Calculated properties

With LDA, we obtain for ordered AlSb0.75As0.25 (space group P-43m, no. 215) an electron band mass of 0.17 m_e. With PBEsol, we obtain for In3P2Sb (space group Imm2) a polycrystalline shear modulus in the Voigt-Reuss-Hill approximation of 27.49 GPa, a Young's modulus (Voigt–Reuss–Hill average) of 71.01 GPa, a Voigt-Reuss-Hill Poisson ratio ν_VRH of 0.291, an estimated Vickers hardness (empirical correlation) of 4.151 GPa, a longitudinal acoustic velocity (polycrystalline average) of 4.243 km s⁻¹ and a polycrystalline shear wave velocity of 2.301 km s⁻¹. With PW91, we obtain for cubic InP (space group F-43m, no. 216) an electron band mass of 0.04 m_e. Measurements on it find an electron mass of 0.0765 m_e (zincblende). Calculations on PtZrGe (space group F-43m, no. 216) (ε_biax = -2% in the (111) plane) with PBE yield a cell volume per atom of 19.4 A^3/atom. In the lab, unstrained PtZrGe (Pnma) shows a volume of 16.91 Å³/atom (295 K, diffraction).